Simulation summary

Formula, Symmetry, Method, Remark, Result, measured
Ni5Te4, "Pmm2, no. 25", r²SCAN, -, largest atomic moment 0.51 μB; magnetisation 0.00 T; size of the spin polarisation at Fermi level 0.0 %; lead of parallel spins over the best other order -6 meV per magnetic atom, -
InZrS2, "P-6m2, no. 187", r²SCAN, the magnetic order is undecided, largest atomic moment 0.26 μB; magnetisation 0.07 T; size of the spin polarisation at Fermi level 49 %; lead of parallel spins over the best other order 3.6 meV per magnetic atom, -
PdO2, P42/mnm, r²SCAN, the magnetic order is undecided, largest atomic moment 0.05 μB; magnetisation 0.05 T; size of the spin polarisation at Fermi level 29 %; lead of parallel spins over the best other order 0.0 meV per magnetic atom, -
Sr2CuO3, "Immm, no. 71", r²SCAN, -, largest atomic moment 0.45 μB; magnetisation 0.00 T; lead of parallel spins over the best other order -74 meV per magnetic atom, "ordered moment = 0.06 μB (orthorhombic chain cuprate, single crystal, for Cu, muon spin rotation and neutron diffraction)"
Yb2ReOs3, "P63/mmc, no. 194", r²SCAN, the magnetic order is undecided, largest atomic moment 0.15 μB; magnetisation 0.08 T; size of the spin polarisation at Fermi level 10 %; lead of parallel spins over the best other order 1 meV per magnetic atom, -
Pd2MnSn, "Fm-3m, no. 225", r²SCAN, -, largest atomic moment 4.21 μB; magnetisation 0.78 T; size of the spin polarisation at Fermi level 10 %, "ordered moment = 4.2 μB (for Mn), saturation moment per atom = 1.058 μB (saturation magnetisation)"
MnGe3Te4, "P3m1, no. 156", r²SCAN+rVV10, -, largest atomic moment 4.41 μB; magnetisation 0.00 T; lead of parallel spins over the best other order -60 meV per magnetic atom, -
SrPbAlNbO6, "Imm2, no. 44", r²SCAN, -, largest atomic moment 0.71 μB; magnetisation 0.00 T; lead of parallel spins over the best other order -6 meV per magnetic atom, -
TlCrSn2S6, "P-31m, no. 162", r²SCAN+rVV10, -, largest atomic moment 2.72 μB; magnetisation 0.00 T; lead of parallel spins over the best other order -30 meV per magnetic atom, -
Cu2InCrS4, Pm, r²SCAN, -, largest atomic moment 2.79 μB; magnetisation 0.00 T; lead of parallel spins over the best other order -8 meV per magnetic atom, -
TiNbIn, "I4mm, no. 107", r²SCAN+rVV10, -, largest atomic moment 0.58 μB; magnetisation 0.00 T; size of the spin polarisation at Fermi level 0.0 %; lead of parallel spins over the best other order -5.1 meV per magnetic atom, -
FeAsTe, "P21/c, no. 14", r²SCAN, -, largest atomic moment 0.93 μB; magnetisation 0.00 T; size of the spin polarisation at Fermi level 0.0 %; lead of parallel spins over the best other order -36 meV per magnetic atom, -
Na3CrF6, "Fm-3m, no. 225", r²SCAN+U, the magnetic order is undecided, largest atomic moment 2.39 μB; magnetisation 0.27 T; lead of parallel spins over the best other order 0.0 meV per magnetic atom, -
LiRh3, P-6m2, r²SCAN, the magnetic order is undecided, largest atomic moment 0.41 μB; magnetisation 0.24 T; size of the spin polarisation at Fermi level 21 %; lead of parallel spins over the best other order 1 meV per magnetic atom, -
ScZrH3, "P4/nmm, no. 129", r²SCAN, -, largest atomic moment 0.04 μB; magnetisation 0.05 T; size of the spin polarisation at Fermi level 25 %, -
Zr3PSBr3, "P3m1, no. 156", r²SCAN+rVV10, the magnetic order is undecided, largest atomic moment 0.48 μB; magnetisation 0.06 T; size of the spin polarisation at Fermi level 18 %; lead of parallel spins over the best other order 0.0 meV per magnetic atom, -